Computed values

crystal  space group  functional  remark  result  lab value
Co6Fe3Ge3O16  R3m, #160  r2SCAN+U  the magnetic order is undecided  net moment 0.8 μB per atom  -
Li2CO3  Cm, #8  r2SCAN+rVV10  -  bulk modulus 68 GPa  Li2CO3 (C2/c): bulk modulus = 31.5 GPa (powder, high-pressure neutron diffraction)
K2HgTe  Fm-3m, #225  HSE06  -  calculated least direct gap 2.38 eV  -
Cs3RbO2  P-3m1, #164  r2SCAN+rVV10  -  net moment 0.0 μB per atom  -
BaOs2Ir4P2  P4/mmm  r2SCAN  -  volume 17 Å³ per atom  -
Li6CoCl8 Suzuki phase  -  r2SCAN  -  energy of formation -1.9 eV per atom  -
KBaSi4  C2221, #20  r2SCAN  -  volume 25 Å³ per atom  -
KGeCl3  P212121, #19  r2SCAN+rVV10  -  volume 27 Å³ per atom  -